Calculated properties

hybrid DFT (HSE06) run on TiGeTe4 (Cmc2_1, #36) finished: calculated minimum direct band gap = 0.86 eV, calculated band gap including spin-orbit coupling = 0.61 eV
hybrid DFT (HSE06) run on Ca2SnGeTe4 (R-3m, #166) finished: calculated minimum direct band gap = 1.59 eV, calculated band gap including spin-orbit coupling = 1.45 eV
hybrid DFT (HSE06) run on barium metaniobate (BaNb2O6) (P-3c1, #165) finished: calculated minimum direct band gap = 5.70 eV, calculated band gap including spin-orbit coupling = 5.38 eV, crystallographic density D_x = 4.96 g/cm³, energy relative to the most stable decomposition products = -67 meV per atom; vs experiment: BaNb2O6 (C2221): band gap 3.77 eV (powder, diffuse reflectance); BaNb2O6 (orthorhombic): density 5.44 g/cm³ (298 K)
DFT-PBEsol run on NaSr2Si2PN6 (P2_1/c, #14) finished: calculated minimum direct band gap = 2.92 eV
hybrid DFT (HSE06) run on MgZrN2 (R-3m, #166) finished: calculated minimum direct band gap = 3.17 eV, calculated band gap including spin-orbit coupling = 2.02 eV
hybrid DFT (HSE06) run on 2H-tungsten diselenide finished: calculated minimum direct band gap = 1.94 eV, calculated band gap including spin-orbit coupling = 1.41 eV; vs experiment: smallest direct gap 1.71 eV (2H, 77 K, A exciton transition energy, exciton binding not added), band gap 1.23 eV
hybrid DFT (HSE06) run on H6SiC2P2O6 (R-3, #148) finished: calculated minimum direct band gap = 6.92 eV
hybrid DFT (HSE06) run on FrScO2 (P4/nmm) finished: calculated minimum direct band gap = 4.61 eV
hybrid DFT (HSE06) run on Sr4BeSb2Te2 (P42/mmc) finished: calculated minimum direct band gap = 1.09 eV
hybrid DFT (HSE06) run on HgPtS2 (P2_1/c, #14) finished: calculated minimum direct band gap = 2.31 eV
hybrid DFT (HSE06) run on CsK3Sn2Cl8 (P1) finished: calculated minimum direct band gap = 4.14 eV, calculated band gap including spin-orbit coupling = 3.81 eV
r2SCAN+rVV10 run on NaBiTeSe (R3m, #160) finished: calculated minimum direct band gap = 1.70 eV
r2SCAN+rVV10 run on GeTa2O6 (C2/c, #15) finished: calculated minimum direct band gap = 2.70 eV
hybrid DFT (HSE06) run on MgZn5O6 (P6_3cm, #185) finished: calculated minimum direct band gap = 2.86 eV, crystallographic density D_x = 5.19 g/cm³, energy relative to the most stable decomposition products = 19 meV per atom
hybrid DFT (HSE06) run on CaCu4S3 (R-3m, #166) finished: calculated minimum direct band gap = 1.32 eV
hybrid DFT (HSE06) run on Y2(CN2)3 (R-3c) finished: calculated minimum direct band gap = 5.31 eV, calculated band gap including spin-orbit coupling = 5.22 eV